First-principles data

ordered Cd0.5Hg0.5Te (11-20) (#156) (6.9 Å thick film) was studied in GGA-PBE, where its CBM depth below vacuum equals 3.69 eV.

Within LDA, Ta2NbCN2 (010) (#38) (9.1 Å thick film) is found to have a DOS near EF (about ±0.2 eV) of 0.525 states/eV per atom.

CuSe2 (100) (#58) (7.4 Å thick film) was studied in GGA-PBEsol, where its work function Φ equals 5.00 eV.

Within PET-MAD-S 1.6 (machine-learned potential), TaNbW2 (P2/m) is found to have an incompressibility of 184 GPa.

B_Si in NbSiC2 (#160) (sublattice concentration 1/7) was studied in GGA-PBEsol, where its length of lattice vector a equals 3.160 Å, its cell parameter along the c axis equals 16.43 Å, its ⟨dNN⟩ (dopant site, 4-fold coordination) equals 1.756 Å and its volumetric strain based on volume per atom equals -2.430 %.

Within r2SCAN+rVV10, neutral V_Pt (next to 2 S and 4 Se) in TiPt3SSe7 (#6) (24-atom host supercell, chemical potentials taken from the elemental phases) (remark: doubtful: it includes the strain energy of another functional's geometry) is found to have an energy of formation of 3.37 eV.

Within PBE+D3(BJ), Sn_In in InTaS2Se2 (#6) (sublattice concentration 1/4) is found to have a length of lattice vector a of 5.832 Å, a lattice parameter b of 3.587 Å, a cell parameter along the c axis of 6.623 Å, a ⟨dNN⟩ (dopant site, 5-fold coordination) of 2.648 Å and a volumetric strain based on volume per atom of -1.258 %.

Within GGA-PBE, Ta3Mn3Sb2 (#25) is found to have a total magnetic moment per atom of 0.69 Bohr magnetons per atom.

Within MACE-MPA-0 (machine-learned potential), Rb4PtPdC4 (11-20) (#164) (8.0 Å thick film) is found to have a surface energy of 0.37 J m⁻².

Within LDA, Cl_O (site 3 of 6) in Pb3ZrTi2O9 (#25) (sublattice concentration 1/18) is found to have a length of lattice vector a of 3.902 Å, a lattice parameter b of 11.63 Å, a cell parameter along the c axis of 4.609 Å, a mean dopant–nearest-neighbour distance of 2.497 Å and a volumetric strain based on volume per atom of 8.259 %.

Within GGA-PBE, Cd substituting for In in ScIn2AlN4 (P-42m) (12.5% Cd) is found to have a total magnetization of the cell of 1 μB and a highest spin moment of any atom of 0.119 μB.

Within LAK, the (11-20) surface of Al5PAs3Sb (R3m) (8.2 Å film) is found to have a CBM depth below vacuum of 4.00 eV.

Within LDA, La_Zr in ZrSe3 (#11) (12.5% La doping) is found to have a DOS near EF (about ±0.4 eV) of 0.303 states/eV per atom.

Within HSE06@PBE, ordered PbSe0.5Te0.5 (110) (#99) (12.7 Å thick film) is found to have a calculated Eg^dir of 1.223 eV. In experiments on bulk PbSe0.5Te0.5 (alloy, Fm-3m), the band gap is 0.3 eV (300 K, optical gap).

Within SevenNet-0 (machine-learned potential), AgTcO4 (001) (#88) (11.1 Å thick film) is found to have a surface energy of 0.13 J m⁻².

Within LDA, TaNbCP (#187) (remark: doubtful: it includes the strain energy of another functional's geometry) is found to have a ΔHf of -0.09 eV per atom.

Mo3ReS5TeSe2 (#6) was studied in rev-vdW-DF2, where its DOS near EF (about ±0.4 eV) equals 0.277 states/eV per atom and its energy relative to the composition-weighted average of Mo3ReS5Se3 and Mo3ReS5Te3 in their Pm forms equals 3.157 meV/atom.

Within SCAN, SrSn2Pb (#123) (remark: doubtful: it includes the strain energy of another functional's geometry) is found to have an energy relative to the composition-weighted average of SrPb3 and SrSn3 in their Pm-3m forms of 7.948 meV/atom.

Within GGA-PBE, a (010) slab of InSb (ca. 9 Å thick, outermost antimony exchanged for arsenic) is found to have a work function Φ of 4.27 eV.

Within LDA, a neutral F vacancy in alpha-AlF3 (R-3c) (32-atom cell, Al-rich) (remark: doubtful: it includes the strain energy of another functional's geometry) is found to have an energy of formation of 2.25 eV.

rock-salt GdN (001) (4.9 Å thick film) was studied in LDA, where its surface energy equals 1.03 J m⁻².

Sb substituting for Zr in BaSrHfZrO6 (P4/mmm) (1 in 4) was studied in GGA-PBE (remark: doubtful: it includes the strain energy of another functional's geometry), where its substitution energy equals 7.80 eV.

A free-standing 2D crystal of WSeS (#12) (4L) was studied in HSE06@PBE, where its calculated band gap equals 1.59 eV. In the lab, WSeS (P3m1) shows an optical gap of 1.84 eV (film, 1 layer, photoluminescence band centre).

Sc3AlIn2N6 (Cm) was studied in GGA-PBEsol, where its average electron effective mass equals 0.30 m0.